Calculated properties

Within r²SCAN, TiSiC2 (space group P63mc) (remark: doubtful: it includes the strain energy of another functional's geometry) is found to have a heat of formation of -0.2 eV per atom.
MnHfO₃ (space group R3c) was studied in GGA-PBE (remark: doubtful), where its hole eff. mass (directional harmonic avg.) equals 6.364 m0.
Within GGA-PBEsol, BST50 (space group Pm) (+2.4% equibiaxial strain in (100), other strain components zero) (remark: doubtful) is found to have a hole eff. mass (directional harmonic avg.) of 1.258 m0.
Within PET-OMat-S (machine-learned potential), RuNiSi₃ (space group I4mm) is found to have an elastic stiffness constant C11 of 141.9 GPa, an elastic stiffness constant C12 of 222.2 GPa, an elastic stiffness constant C13 of 107.8 GPa, an elastic stiffness constant C33 of 270.2 GPa and an elastic stiffness constant C44 of 40.28 GPa.
When YAlO3 (perovskite, Pnma) is measured, the formation enthalpy is -1813.4 kJ/mol, or -3.7589 eV/atom (298 K). cubic perovskite YAlO3 (space group Pm-3m) was studied in GGA-PBEsol, where its heat of formation equals -3.3 eV per atom.
Measurements on unstrained In6WO12 (R-3) find a volume of 12.19 Å³/atom (diffraction). In₆WO₁₂ (space group R3̄) ((0001)-plane biaxial strain: -0.75%) was studied in MACE-MPA-0 (machine-learned potential), where its cell volume per atom equals 13 Å³/atom.
Within optB88-vdW, Hf₄NbN₅ (space group I4/mmm) (remark: doubtful: it includes the strain energy of another functional's geometry) is found to have a heat of formation of -1.8 eV per atom.
Within DFT-LDA, PtPd₂NiSi₄ (space group Pm) ((001)-plane biaxial strain: +2%) is found to have a cell length a of 5.531 Å, a unit-cell parameter b of 3.531 Å, a c lattice constant of 5.717 Å, a theoretical density of 8.608 g cm⁻³, an avg. NN distance rNN of 2.359 Å and a shortest Pd–neighbor distance in the first coordination shell of 2.404 Å.
GaAlO₃ (space group R3c) (uniaxial strain ∥ [0001]: +2.4%) was studied in GGA-PBEsol, where its hole eff. mass (directional harmonic avg.) equals 1.429 m0, its E_strain equals 5.333 meV atom⁻¹ and its uniaxial stress σ (positive in tension) equals 8.140 GPa.
Within GW (G₀W₀@PBE), ScInN₂ (space group P3m1) is found to have a theoretical minimum direct energy gap of 2.267 eV.
YScAlN₃ (space group P3m1) was studied in GGA-PBEsol, where its theoretical density equals 4.997 g cm⁻³, its avg. NN distance rNN equals 2.209 Å, its cell length a equals 3.179 Å, its c lattice constant equals 7.701 Å and its mean Al-site bond distance (CN = 6) equals 2.148 Å.
Within DFT-LDA, Na₂KSe₃ (space group Amm2) (at the lattice parameters of Na₂KS₃) (remark: doubtful) is found to have a mean density of states in a window of roughly ±0.4 eV centred on EF of 0.251 states/eV per atom.
Within r²SCAN, In4Al2N3Sb3 (space group Cm) is found to have a mean density of states in a window of roughly ±0.4 eV centred on EF of 0.184 states/eV per atom.
Rh3Pb2Se2 (space group R-3m) was studied in GGA-PBE, where its mean density of states in a window of roughly ±0.2 eV centred on EF equals 0.478 states/eV per atom.
Ga₂PSb (space group P4̄m2) ((001)-plane biaxial strain: +3%) was studied in PET-OMAD-S (machine-learned potential), where its E_strain equals 12.31 meV atom⁻¹ and its mean in-plane stress (negative in compression) equals 2.560 GPa.
Within GGA-PBEsol, NaBiSn₂O₆ (space group P4mm) is found to have a hole eff. mass (directional harmonic avg.) of 1.957 m0.
NbTi₃O₈ (space group P2/m) ((010)-plane biaxial strain: +1%) was studied in r2SCAN+rVV10 (remark: doubtful), where its mean density of states in a window of roughly ±0.4 eV centred on EF equals 0.293 states/eV per atom.
Within GGA-PBEsol, titanium dioxide(B) (uniaxial strain ∥ [010]: +0.75%) is found to have an E_strain of 0.462 meV atom⁻¹ and a uniaxial stress σ (positive in tension) of 1.835 GPa.
Zr₂SbN₂ (space group I4/mmm) (at p = 2 GPa) was studied in DFT-LDA (remark: without LO-TO splitting), where its highest optical phonon frequency at Γ equals 724 cm^-1.
Within PET-OMAD-S (machine-learned potential), KInSn (space group F4̄3m) is found to have a longitudinal wave speed cL in a polycrystal of 3.128 km/s, a speed of sound (shear waves, polycrystal) of 1.739 km/s and a Debye characteristic temperature from elastic data of 180.8 K.
Within PET-MAD-S 1.6 (machine-learned potential), VAl5 (space group R-3c) is found to have a cell volume per atom of 15 Å³/atom.
Na2Zn2O3 (space group P43212) (+2% biaxial strain in the (100) plane, other dimensions held) was studied in HSE06@PBE, where its theoretical electronic band gap equals 2.9 eV.
Within PET-OMat-S (machine-learned potential), Pb₆C₅Ge (space group Cm) is found to have a lowest ω_opt(Γ) (< 0 if imaginary) of 41.48 cm^-1.
copper antimony disulfide (space group R3m) (at p = 8 GPa) was studied in r²SCAN, where its mean density of states in a window of roughly ±0.2 eV centred on EF equals 0.545 states/eV per atom and its avg. Fermi velocity vF equals 5.175 10⁵ m/s.
Within EAM (force field), hexagonal Mg₂Ni (+2.4% equibiaxial strain in (101̄0), other strain components zero) is found to have an E_strain of 8.139 meV atom⁻¹ and a mean in-plane stress (negative in compression) of 2.636 GPa.
V₅B₂Si T2 phase (uniaxial strain ∥ [100]: -1.2%) was studied in r2SCAN+rVV10, where its mean density of states in a window of roughly ±0.4 eV centred on EF equals 0.423 states/eV per atom.
Within GFN1-xTB (tight binding), CoNiSi₄ (space group R3̄m) ((101̄0)-plane biaxial strain: +2%) is found to have a cell volume per atom of 14 Å³/atom.
Within PBE+D3(BJ), antifluorite rubidium sulfide (space group Fm3̄m) (remark: without LO-TO splitting) is found to have a highest optical phonon frequency at Γ of 148 cm^-1.
AgInSn (space group P3m1) was studied in GGA-PBEsol, where its cell volume per atom equals 23 Å³/atom.
Experimentally, unstrained MnSe (Fm-3m) has a density of 5.55 g/cm³ (288 K). Experimentally, unstrained MnSe (NiAs type, P63/mmc) has a = 3.87, c = 6.3 Å (powder, 4.2 K, neutron diffraction). Within GGA-PBEsol, manganese selenide (space group P6₃/mmc) ((112̄0)-plane biaxial strain: +1.2%) (remark: not the ground state) is found to have a cell length a of 3.790 Å, a c lattice constant of 5.737 Å, a theoretical density of 6.292 g cm⁻³, an avg. NN distance rNN of 2.601 Å, a shortest Se–neighbor distance in the first coordination shell of 2.601 Å and a distance from selenium to the furthest atom in its first coordination sphere of 2.621 Å.
IrCo₅ (space group C2/m) was studied in SevenNet-0 (machine-learned potential), where its bulk modulus B0 equals 208 GPa.
Within HSE06+D3(BJ), a sheet of Al2NCl (+3% biaxial strain in its plane) is found to have an ionisation energy of 5.9 eV.